Calculated properties

| Crystal | Symmetry | System | Method | Remark | Result | experiment |
|---|---|---|---|---|---|---|
| orthorhombic CsMg2Cd2As3 | #47 | - | vdW-DF | - | computed energy gap 0.77 eV | - |
| cubic ScNi4Zn | #216 | +1.5% biaxial strain in the (001) plane, other dimensions held | HSE06 hybrid DFT | - | computed energy gap 0.00 eV | - |
| orthorhombic Ge7C | #25 | - | DFT (PBEsol) | - | formation energy per atom 0.26 eV atom⁻¹ | - |
| rhombohedral TlIn4I5 | #166 | - | HSE06 hybrid DFT | - | computed energy gap 1.99 eV | - |
| monoclinic Cu2CdSiS2Se2 | #5 | +0.75% shear strain between [100] and [010] | HSE06 hybrid DFT | - | electron band mass 0.18 m_e | - |
| Ag3TiF7 | R3m | - | r2SCAN meta-GGA | - | formation energy per atom -2.32 eV atom⁻¹ | - |
| InSbSeTe2 | R3m | at 8 GPa | r2SCAN+D3(BJ) | - | relative volume change -14.09 % | - |
| orthorhombic CsMg3ZnSbAs2 | #25 | - | PET-OMat-S (machine-learned potential) | - | volume 28.6 Å³/atom | - |
| orthorhombic BeZn3Se2Te2 | #25 | - | r2SCAN meta-GGA | - | volume 24.1 Å³/atom | - |
| orthorhombic TiNbMo3Al3 | #25 | +4.5% shear strain between [100] and [001] | r2SCAN meta-GGA | - | average nearest-neighbour interatomic distance 2.659 Å; shortest Mo–neighbor distance in the first coordination shell 2.621 Å; maximum first-shell Mo–neighbour separation r_max 3.383 Å | - |
| tetragonal LaMnSiN | #129 | spins alternating (110) planes | DFT (PBEsol) | - | volume 15.2 Å³/atom | - |
| orthorhombic Ta3W | #71 | +5.4% shear strain between [100] and [010] | HSE12s+SOC | - | computed energy gap 0.00 eV | - |
| C4H5BrIN3 | P-1 | - | TASK | doubtful | hole conductivity effective mass (directional harmonic mean) 7.216 m_e | - |
| MoRu | Pm-3m | - | DFT (PBEsol) | - | total magnetic moment per atom 0.12 Bohr magnetons per atom | - |
| TiS | P-6m2 | +0.8% biaxial strain in the (11-20) plane | r2SCAN meta-GGA | - | volume 15.0 Å³/atom | unstrained TiS (R-3m): volume 14.86 Å³/atom (diffraction) |
| VTi2Si2C5 | P3m1 | - | r2SCAN meta-GGA | - | elastic constant C13 116.7 GPa; elastic constant C33 320.4 GPa; elastic constant C44 41.41 GPa; largest atomic spin magnetic moment 0.499 μB; ν_VRH 0.331; longitudinal acoustic velocity (polycrystalline average) 8.774 km s⁻¹ | - |